First-principles data

| Formula | Symmetry | experimental value | Method | Volume [Å³ per atom] |
|---|---|---|---|---|
| InPS4 | I-4 | volume = 23.87 Å³/atom (diffraction) | optB88-vdW | 24.6 |